We ran HISS on Ba2CoPtN in P4/mmm (at 2 GPa) and found that its magnetic moment is 0.00 μB per atom.
When In3B2NAs4 in Imm2 is calculated with TM, the density of states within about 0.2 eV of the Fermi level is 0.172 states/eV per atom.
We ran DFT-LDA on Cu2HgSnS4 in I-42m (at 6 GPa) and found that its volume is 19.0 Å³ per atom.
When C14H8Se2 in P21/c, monoclinic (external pressure of 6 GPa) is calculated with HSE06+D3, the lattice constant b is 5.652 Å, the lattice constant c is 7.204 Å, the density is 2.514 g/cm³, the mean distance to the nearest neighbour is 1.218 Å, the shortest distance from Se to its first shell of neighbours is 1.852 Å and the longest distance from Se to its first shell of neighbours is 1.854 Å. Measurements on C14H8Se2 (P21/c) find a = 12.037, b = 6.025, c = 8.42 Å (on the paper's own axes).
When Zr3S2SeTe3 in R3, rhombohedral is calculated with r²SCAN+D3(BJ), the density is 5.394 g/cm³, the mean distance to the nearest neighbour is 2.685 Å, the lattice constant a is 6.662 Å and the mean distance from the Zr site to its 6 nearest neighbours is 2.756 Å.
When CsNa2As in R3m, rhombohedral is calculated with AM05 (remark: doubtful: the gap is so narrow that the bands may be crossed or inverted), the calculated band gap is 0.03 eV.
When ZrSiC2 in P63mc is calculated with WC, the hole mass (harmonic mean over directions) is 0.747 m_e.
We ran DFT-LDA on Ba2Mg4Cu2ZnCd in P4mm (remark: doubtful) and found that its density of states within about 0.4 eV of the Fermi level is 0.588 states/eV per atom.
We ran r2SCAN meta-GGA on BaMg2La in Fm-3m (on the lattice of CaMg2La) and found that its density of states within about 0.2 eV of the Fermi level is 0.981 states/eV per atom and its mean Fermi velocity is 3.703 10⁵ m/s.
We ran TPSSh on BiZnPTe in R-3m and found that its calculated smallest direct gap is 0.949 eV.
When SrPb2Se3 in Immm, orthorhombic is calculated with DD-RSH-CAM, the calculated smallest direct gap is 1.950 eV.
We ran DFT (PBEsol) on Rh2Al3 in Fddd, orthorhombic and found that its formation energy is -0.84 eV per atom.
We ran DFT (PBEsol) on K2MnSe2 in Ibam, orthorhombic (remark: not the ground state) and found that its calculated band gap is 0.79 eV.
We ran HSE06 hybrid DFT on ordered Sc0.5Al2.5BN4 in P3m1, trigonal and found that its calculated smallest direct gap is 3.450 eV and its hole mass (harmonic mean over directions) is 1.144 m_e.
We ran OFR2 on BaScAl2O6 in R-3 and found that its volume is 14.0 Å³ per atom.
We ran HSEsol on ordered Hf0.5Zr0.5TiVRu in P-4m2, tetragonal and found that its calculated band gap is 0.00 eV.
We ran DFT-LDA on C4H2N4S4 in C2/c (at 1.5 GPa) and found that its hole mass (harmonic mean over directions) is 2.698 m_e.
When B2 calcium selenide is calculated with r2SCAN meta-GGA, the volume is 24.1 Å³ per atom.
When FeSbO4 in I41md (+1.2% biaxial strain in the (001) plane) is calculated with HSE03, the calculated band gap is 2.60 eV.
When PbSrNBr in R3m is calculated with rev-vdW-DF2, the hole mass (harmonic mean over directions) is 1.076 m_e and the median energy of the optical transitions is 4.623 eV.
We ran r2SCAN meta-GGA on K3OsS4 in I4/mmm, tetragonal and found that its volume is 26.7 Å³ per atom.
We ran PET-MAD-S 1.6 (machine-learned potential) on NbIr3Al2 in P4/mmm, tetragonal and found that its formation energy is -0.92 eV per atom.
We ran PET-OMat-S (machine-learned potential) on PtTl2F6 in P-3m1, trigonal (-3% axial strain in the [1-100] direction) and found that its volume is 17.8 Å³ per atom.
When Hf3Zr3PtCu in R3, rhombohedral is calculated with r2SCAN meta-GGA, the bulk modulus is 126 GPa.
We ran DFT-LDA on BaVO3 in Pm-3m (-3% uniaxial strain along [111]) (remark: doubtful) and found that its largest spin moment on one atom is 0.000 μB.
We ran HSE06+D3 on C2N2 in Pbca (+2% biaxial strain in the (001) plane) and found that its volume is 17.9 Å³ per atom.
When Ca2ScAgS4 in P2/m, monoclinic (+2.4% axial strain in the [100] direction) is calculated with HSE03, the calculated band gap is 1.33 eV.
When Ge2S3H2 in R-3 (at 4.5 GPa) is calculated with rev-vdW-DF2, the calculated band gap is 1.50 eV.
When La2CuSi2 in C2/m is calculated with PET-OMAD-S (machine-learned potential) (remark: without LO-TO splitting), the highest zone-center phonon is 390 cm⁻¹.
We ran mTASK on TaCo6Ti5 in Cmmm, orthorhombic (external pressure of 5 GPa) and found that its density of states within about 0.4 eV of the Fermi level is 0.544 states/eV per atom, its spin polarisation near the Fermi level is 65.04 % and its largest spin moment on one atom is 1.465 μB.
When NbWS2Se2 in P-3m1, trigonal is calculated with r²SCAN+D3(BJ)-ATM, the volume is 20.2 Å³ per atom.
We ran OFR2 on 4H-SiC in P63mc (started as P63mc) and found that its formation energy is -0.29 eV per atom. Experiment gives it a formation enthalpy of -66.6 kJ/mol, or -0.345 eV/atom (4H).